Calculations on LiAlCr₄S₈ (F4̄3m) with DFT-r2SCAN yield a G-modulus of 39 GPa and an elastic modulus of 100 GPa.

With DFT-HSE06, we obtain for Li₄MnSi₂O₇ (Cc) a computed energy band gap of 5.03 eV.

Calculations on Ba₂SrGe₂ (R3) with DFT-r2SCAN (remark: the magnetic order is undecided) yield a highest magnetic moment on any atom of 0.02 μ_B, a saturation magnetisation μ_0M_s of 0.02 T and a magnitude of the spin polarisation of the Fermi-level density of states of 6 %.

With DFT-r2SCAN, we obtain for TiMo2N4 (Pnnm) a formation energy from the elements of -1.04 eV per atom.

With DFT-HSE06, we obtain for Sc₂CHF (R3̄m) a computed energy band gap of 0.90 eV.

Calculations on NiAs-type vanadium(II) sulfide (P6₃/mmc) (without spin polarization) with DFT-r2SCAN yield a formation energy from the elements of -1.01 eV per atom. As measured, VS (B8, P63/mmc) has a formation enthalpy of -188 kJ/mol (298 K).

Calculations on MoTcP2 (P-6m2) with DFT-r2SCAN yield a formation energy from the elements of -0.63 eV per atom.

With DFT-r2SCAN, we obtain for CsKCu4F12 (I-4m2) a density of 4.16 g/cm3, a formation energy ΔEcp relative to the most competing phases of 5 meV atom⁻¹ and a cohesive energy of the solid of 3.65 eV per atom.

Calculations on cupric molybdate (C2/c) with r2SCAN+U yield a V/N of 16.6 Å³/atom. In the lab, CuMoO4 (P-1) shows a volume of 12.68 Å³/atom (diffraction).

Calculations on Fe9(OH)27·5H2O (P1) with r2SCAN+U+rVV10 yield a G-modulus of 40 GPa and an elastic modulus of 100 GPa.

With DFT-r2SCAN, we obtain for LaGaTcO₅ (Pbam) a K0 of 176 GPa.

Calculations on RuIrO3 (Pm) with DFT-r2SCAN yield a formation energy from the elements of -0.94 eV per atom.

Calculations on barium trimolybdate (P2₁/c) with G₀W₀@r2SCAN yield a computed smallest vertical QP gap minus fundamental QP gap (G₀W₀ without e–h interaction) of 0.03 eV.

Calculations on Mn₂ZnSn (Cmcm) with r2SCAN+rVV10 yield a K0 of 78 GPa.

With DFT-r2SCAN, we obtain for the (010) Ag₂CdGeS₄ surface (Pmn2₁) an E_vac − E_VBM of 5.70 eV.

With DFT-HSE06, we obtain for LaAuO₃ (Pnma) a V/N of 14.9 Å³/atom. Experimentally, LaAuO3 (Pbcm) has a volume of 15.02 Å³/atom (diffraction).